First-principles data

Q: What does WC give for CdPt7 (Fm-3m, cubic) (remark: doubtful)?
A: The density of states N(E) averaged over approximately EF ± 0.2 eV is 1.106 states/eV per atom.

Q: What does PBEsol give for Mn2Co4GaSi (R-3m)?
A: The formation enthalpy is -0.4 eV atom⁻¹.

Task: estimate the PBE result for ordered Na2AuSb0.5As0.5 (Amm2, orthorhombic) (under biaxial strain of +1.5% in the (100) plane, other dimensions fixed).
Answer: calculated electronic band gap 0.4 eV

Q: What does PBEsol give for Co2NiFe (I4/mmm)?
A: The density of states N(E) averaged over approximately EF ± 0.2 eV is 0.978 states/eV per atom, the average Fermi velocity is 3.105 10⁵ m/s, the spin polarization P close to the Fermi level is -63.87 %, the largest atomic spin magnetic moment is 2.507 μB, the Drude ħω_p (rms average over x, y and z) is 6.277 eV and the ab-plane unscreened plasma frequency is 6.161 eV.

Task: estimate the PBEsol result for RhCo (P4/mmm, tetragonal).
Answer: density of states N(E) averaged over approximately EF ± 0.4 eV 1.567 states/eV per atom, spin polarization P close to the Fermi level -6.85 %, largest atomic spin magnetic moment 1.281 μB and energy relative to the R-3m ordering -12.23 meV atom⁻¹

Task: estimate the PET-OMat-S (machine-learned potential) result for polar orthorhombic HfO2 (Pca21, orthorhombic) ((001)-plane biaxial strain: +2%).
Answer: volume per atom 12 Å³/atom
Experimentally, unstrained HfO2 (P21/c) has a volume of 11.53 Å³/atom (diffraction).

Q: What does PBE+D3(BJ) give for ordered BiSbS1.5Se1.5 (R3m, rhombohedral) (pressure: 4 GPa)?
A: The (V − V0)/V0 is -7.555 %.

Q: What does B3LYP+D3(BJ) give for Li2PdO2 (Immm, orthorhombic) ((100)-plane biaxial strain: +3%)?
A: The calculated Eg^dir is 3.896 eV.

Task: estimate the PBEsol result for YAlO3 (R-3, rhombohedral) ((0001)-plane biaxial strain: +1%).
Answer: energy relative to the unstrained structure 2.446 meV atom⁻¹ and mean in-plane stress σ∥ (positive = tensile) 3.726 GPa

Task: estimate the HSE06 result for a sheet of ZrS2 (keeping the SnS2 lattice).
Answer: electron affinity (EA) 5.0 eV

Q: What does PBEsol give for Pb2RuSnO6 (I4/m, tetragonal)?
A: The volume per atom is 13 Å³/atom.

Q: What does rev-vdW-DF2 give for ordered PbS0.125Se0.875 (Amm2, orthorhombic) (uniaxial strain ε = +1% along [100])?
A: The longest S–X distance (X = first-shell neighbor) is 3.170 angstrom and the average lateral strain is -0.062 %.

Q: What does PBEsol give for ZrCrN2 (P4/mmm) (on the lattice of ZrTiN2)?
A: The density of states N(E) averaged over approximately EF ± 0.2 eV is 0.360 states/eV per atom, the average Fermi velocity is 5.627 10⁵ m/s, the spin polarization P close to the Fermi level is 25.37 % and the largest atomic spin magnetic moment is 2.465 μB.

Task: estimate the PET-OMat-S (machine-learned potential) result for PbZn4S5 (I4/mmm).
Answer: frequency of the lowest Γ-point optical mode (negative values denote imaginary frequencies) -146.8 1/cm

Task: estimate the optB88-vdW result for WMoN2 (P-6m2) (+3.6% shear strain between [1-100] and [0001]).
Answer: calculated electronic band gap 0.0 eV

Q: What does PET-OMat-S+D3(BJ) (machine-learned potential) give for B20 CoSi ((001)-plane biaxial strain: -3%)?
A: The energy relative to the unstrained structure is 28.23 meV atom⁻¹ and the mean in-plane stress σ∥ (positive = tensile) is -14.97 GPa.